Calculated properties

When PdPtGe (Pm) is calculated with PET-OMAD-S (machine-learned potential), the bulk elastic modulus is 183 GPa.
We ran PET-MAD-S 1.6 (machine-learned potential) on ordered Na0.5Li0.5NbO2 (P-3m1) and found that its bulk elastic modulus is 136 GPa.
We ran MACE-MPA-0 (machine-learned potential) on SrYCo4C4 (F222) and found that its bulk elastic modulus is 183 GPa.
When NbN (I41md) is calculated with DFT-PBE, the bulk elastic modulus is 314 GPa. When NbN (hexagonal epsilon-NbN, P63/mmc) is measured, the bulk modulus is 360 GPa (powder, synchrotron XRD in diamond-anvil cell).
When ordered Sn0.125Si0.875 (P-43m) (in the unit cell of GeSi7) is calculated with DFT (r2SCAN), the bulk elastic modulus is 112 GPa.
When RbVMnO6 (Imma) is calculated with SevenNet-0 (machine-learned potential), the bulk elastic modulus is 70 GPa.
When YHfC2 (R-3m) is calculated with PET-MAD-S 1.6 (machine-learned potential), the bulk elastic modulus is 145 GPa.
When KScHf2O6 (Amm2) is calculated with MACE-MPA-0 (machine-learned potential), the bulk elastic modulus is 133 GPa.
We ran MACE-MPA-0 (machine-learned potential) on BiIn2GaO6 (R3) and found that its bulk elastic modulus is 131 GPa.
When Mg2Hg6SeSTe6 (R3m) is calculated with PET-OMat-S (machine-learned potential), the bulk elastic modulus is 34 GPa.
We ran PET-OMAD-S (machine-learned potential) on In4NPAs2 (Cm) and found that its bulk elastic modulus is 66 GPa.
When Au is calculated with DFT (LDA), the bulk elastic modulus is 197 GPa. In the lab, it shows a bulk modulus of 171 GPa (fcc, 298 K, from elastic constants).